Computed values

DFT-PBEsol run on Zr3Si3N8 in R-3m finished: calculated band gap = 0.97 eV
DFT (LDA) run on ordered Ge0.25Si0.75 in Imm2, +1.5% biaxial strain parallel to (010) finished: volume = 20.8 Å³ per atom
DFT-PBEsol run on CSi7 in R3, -1.5% uniaxial strain along [11-20] finished: lattice constant c = 5.647 Å, density = 2.805 g/cm³, mean distance to the nearest neighbour = 2.073 Å, shortest distance from Si to its first shell of neighbours = 1.902 Å, longest distance from Si to its first shell of neighbours = 2.363 Å, mean transverse strain = 0.352 %
MACE-MPA-0 (machine-learned potential) run on LiCaCu4 in Cmmm, +1.5% (100) biaxial strain, out-of-plane dimension fixed finished: energy relative to the unstrained cell = 2.483 meV/atom, mean in-plane stress, positive in tension = 1.594 GPa
DFT-PBE run on Pb2ZrTiO6 in Amm2 finished: calculated smallest direct gap = 2.292 eV
DFT-PBE run on Ca2TiRuO6 in I4/m, cell parameters taken from Sr2TiRuO6 finished: density of states within about 0.2 eV of the Fermi level = 0.262 states/eV per atom, spin polarisation near the Fermi level = -96.92 %
PET-OMAD-S (machine-learned potential) run on Hf3CN2 in P21/m, +2% biaxial strain parallel to (001) finished: energy relative to the unstrained cell = 13.24 meV/atom, mean in-plane stress, positive in tension = 8.852 GPa
PET-OMat-S (machine-learned potential) run on ordered RbGeCl1.5I1.5 in Pmmm finished: bulk modulus = 21 GPa
DFT-PBE run on cubic Y2O3, -1.5% biaxial strain parallel to (001) finished: volume = 14.9 Å³ per atom [experiment: unstrained Y2O3 (Ia-3): volume = 14.81 Å³/atom (diffraction)]
DFT (LDA) run on SnSi2O6 in C2 finished: elastic Debye temperature = 353.6 K
PET-OMAD-S (machine-learned potential) run on Cs3LuI3Br3 in R3m, at 1 GPa finished: volume = 44.9 Å³ per atom
PET-OMAD-S (machine-learned potential) run on GaAlO3 in R-3, +1.2% [0001] uniaxial strain finished: volume = 9.2 Å³ per atom
DFT-PBEsol run on W3CP2 in R32 finished: volume = 13.0 Å³ per atom
PET-OMAD-S (machine-learned potential) run on Lu in P63/mmc, -1.5% uniaxial strain along [0001] (remark: without LO-TO splitting) finished: top optical phonon = 118 cm⁻¹
RPBE run on PtSe2, two-dimensional (2D) nanosheet, in-plane strain: +2%, biaxial finished: energy relative to the unstrained cell = 8.679 meV/atom, mean in-plane stress, positive in tension = 1.680 N/m
DFT-PBE run on Nb2Mo2CN3 in P2/m, +1% [010] uniaxial strain finished: lattice constant a = 5.112 Å, lattice constant b = 2.989 Å, lattice constant c = 5.497 Å, density = 8.535 g/cm³, mean distance to the nearest neighbour = 2.183 Å, shortest distance from C to its first shell of neighbours = 2.174 Å
DFT-PBE run on GaSe, two-dimensional (2D) nanosheet finished: lattice constant a = 3.813 Å, mean distance to the nearest neighbour = 2.482 Å, height between the outermost atoms = 4.821 Å
DFT (r2SCAN) run on ordered Mg0.2Zn0.8O in I-4m2 finished: volume = 11.8 Å³ per atom
PBE+D3(BJ) run on ordered In0.2Ga0.4Al0.4As in I-4m2, +2% biaxial strain parallel to (001) finished: hole mass (harmonic mean over directions) = 0.099 m_e, energy relative to the unstrained cell = 5.638 meV/atom, mean in-plane stress, positive in tension = 1.859 GPa
DFT-PBEsol run on La2PtO4 in I4/mmm, cell parameters taken from La2CuO4 finished: mean distance to the nearest neighbour = 2.185 Å, mean distance from the Pt site to its 4 nearest neighbours = 1.981 Å
GW (G0W0 from PBE) run on 6H-SiC, initial space group P63mc, form 2 finished: calculated band gap = 2.90 eV [experiment: band gap = 3.02 eV (6-layer polytype, an indirect gap, less the exciton's binding energy, at 4.2 K, by photoluminescence)]
DFT-PBE run on WMoS4, sheet, on the lattice of WMoSe4 finished: electron affinity = 4.77 eV
SevenNet-l3i5 (machine-learned potential) run on CoPt2Ni3Si6 in P4mm finished: energy of formation = -0.47 eV per atom
PBE+D3(BJ) run on Cd2SeTe in P3m1 finished: volume = 31.7 Å³ per atom
PET-OMat-S (machine-learned potential) run on FePt3B4 in Pm finished: lowest optical phonon at the zone centre (negative if imaginary) = 73.56 cm⁻¹
GFN1-xTB (tight binding) run on B2NP in P3m1, +2% (11-20) biaxial strain, out-of-plane dimension fixed (remark: without LO-TO splitting) finished: top optical phonon = 896 cm⁻¹
TASK run on HfSnSi2O8 in Pmmm finished: mean electron mass = 0.47 electron masses
DFT-PBE run on Cd2SnMgO4 in Pmm2, +1.6% biaxial strain in the (001) plane, other dimensions held finished: calculated smallest direct gap = 1.661 eV
DFT-PBEsol run on Co5Ni2SiGe3 in P-6m2 finished: calculated band gap = 0.00 eV
DFT (LDA) run on CdZn2O3 in Cm, +2.25% [100]/[010] shear strain finished: energy relative to the unstrained cell = 0.507 meV/atom, shear stress = 0.565 GPa
DFT-PBEsol run on Ce2SnPbO6 in R3, +3% biaxial strain parallel to (0001) finished: mean in-plane stress, positive in tension = 3.912 GPa
DFT-PBEsol run on ordered ZnS0.25Te0.75 in Pmm2 finished: density = 5.495 g/cm³, mean distance to the nearest neighbour = 2.480 Å, lattice constant a = 4.174 Å, lattice constant b = 8.367 Å, lattice constant c = 5.853 Å, mean distance from the Zn site to its 4 nearest neighbours = 2.556 Å